First-principles data

We ran DFT-PBEsol on HfZrO4 in P2/c and found that its lowest zone-center optical phonon frequency (negative if imaginary) is 110.5 cm-1, its direction-averaged lattice contribution to the thermal conductivity at room temperature is 10.64 W/(m·K) and its directionally averaged lattice thermal conductivity at room temperature without isotope scattering is 10.69 W/(m·K). We ran rVV10 on H2InBr5 in P1 and found that its electron band mass is 0.52 m_e. When AgCaIr in Imma is calculated with hybrid DFT (HSE06), the calculated electronic band gap is 0.00 eV. We ran DFT-PBEsol on AlNb4 in I4/m and found that its density of electronic states g(E) within roughly 0.2 eV on either side of the Fermi level is 1.198 states/eV per atom, its second-order elastic constant C11 is 209.4 GPa, its second-order elastic constant C12 is 143.1 GPa, its second-order elastic constant C13 is 133.9 GPa, its second-order elastic constant C33 is 208.9 GPa and its second-order elastic constant C44 is 59.41 GPa. We ran optB88-vdW on CdCl6RhTl in P312 (-0.5% biaxial strain in the (10-10) plane) and found that its calculated electronic band gap is 1.36 eV. We ran DFT (r2SCAN) on AgPd5V2 in I4/mmm (remark: not the ground state) and found that its density of electronic states g(E) within roughly 0.2 eV on either side of the Fermi level is 0.533 states/eV per atom, its spin polarization ratio near the Fermi energy is 65.02 % and its highest spin moment of any atom is 1.966 Bohr magnetons. When Ta2Sn in I4/mmm is calculated with SOGGA, the ΔHf is -0.10 eV/atom. We ran hybrid DFT (HSE06) on AuZn5 in P-62m and found that its calculated electronic band gap is 0.00 eV. We ran MACE-MPA-0 (machine-learned potential) on InAl4P5 in I-4m2 and found that its ΔHf is -0.54 eV/atom. When Cd2CuInSe4 in Cm (-1% biaxial strain in the (010) plane) is calculated with DFT-PBEsol, the lowest zone-center optical phonon frequency (negative if imaginary) is 34.23 cm-1. When AsO4Sb in I41/a is calculated with DFT-PBEsol, the ΔHf is -1.29 eV/atom. We ran r²SCAN+rVV10 on GeMoS6Zr in P3m1 and found that its ΔHf is -0.94 eV/atom. We ran hybrid DFT (HSE06) on Al3C4Nb3Si2 in P-3m1 and found that its lowest zone-center optical phonon frequency (negative if imaginary) is 31.62 cm-1. When AuLiMgTi in F-43m is calculated with DFT (r2SCAN), the ΔHf is -0.34 eV/atom. When AsCuOPd in P4/nmm is calculated with HISS, the calculated electronic band gap is 0.00 eV. When indium orthotantalate (InTaO4) in Cmmm (+4.5% shear strain between [010] and [100]) is calculated with DFT (r2SCAN), the lowest zone-center optical phonon frequency (negative if imaginary) is 11.65 cm-1, the orientationally averaged electronic relative permittivity εr,∞ is 4.592 and the long-wavelength refractive index n∞ averaged over polarisation directions is 2.143. When I6K2LiY in Fm-3m is calculated with N12, the lowest zone-center optical phonon frequency (negative if imaginary) is -49.32 cm-1. When BrINiSe6 in P1 is calculated with hybrid DFT (HSE06), the calculated electronic band gap is 1.69 eV. When AsCu3S2Se2 in Cmm2 is calculated with hybrid DFT (HSE06), the cell volume per atom is 19.9 A^3/atom. When ordered Mo2Si0.25Ge0.75 in P422 is calculated with DFT-PBEsol (remark: without LO-TO splitting), the highest Γ-point phonon frequency is 426 cm-1. When post-perovskite CaO3Pt is calculated with DFT-PBEsol, the cell volume per atom is 11.3 A^3/atom. As measured, it has a volume of 11.40 Å³/atom (diffraction). When CaLaNi2Si4 in Amm2 is calculated with DFT-PBEsol, the bulk elastic modulus is 111 GPa. When BCaN3Sr2 in P4/mmm is calculated with DFT (r2SCAN), the calculated electronic band gap is 1.22 eV. We ran MN15-L on ordered Ga0.75Al0.25N in P-43m (+0.8% uniaxial strain along [001]) and found that its calculated smallest direct gap is 2.863 eV. In the lab, Ga0.75Al0.25N (alloy, P63mc) shows a band gap of 3.95 eV (film, 106 nm, 300 K, spectroscopic ellipsometry). When Mo3S2Se6Ti in P3m1 (-3% biaxial strain in the (0001) plane) is calculated with rVV10, the cell volume per atom is 20.0 A^3/atom. When AgCuIrTi in F-43m (on the lattice of TiIrPdCu) is calculated with DFT (r2SCAN), the mean NN distance is 2.627 angstrom and the Ag-site bond length averaged over the 8 nearest neighbours is 2.627 angstrom. We ran DFT-PBEsol on HgGa4P4Se in R3m (+1.5% biaxial strain in the (0001) plane) and found that its lowest zone-center optical phonon frequency (negative if imaginary) is 24.18 cm-1. We ran DFT (LDA) on As2S6Sn3 in P-3 and found that its cell volume per atom is 23.9 A^3/atom. We ran DD-r²SCANH on YHSe2 in Pmn21 and found that its calculated electronic band gap is 3.24 eV. When PbSr2 in Fm-3m is calculated with DFT (r2SCAN), the lowest zone-center optical phonon frequency (negative if imaginary) is 90.55 cm-1, the direction-averaged lattice contribution to the thermal conductivity at room temperature is 2.900 W/(m·K) and the directionally averaged lattice thermal conductivity at room temperature without isotope scattering is 2.908 W/(m·K). We ran PET-OMAD-S (machine-learned potential) on AgY3Zn2 in P-3m1 and found that its lowest zone-center optical phonon frequency (negative if imaginary) is 64.11 cm-1. We ran r²SCAN+rVV10 on Se2SnZn in R3m (at 1 GPa) and found that its cell volume per atom is 26.2 A^3/atom.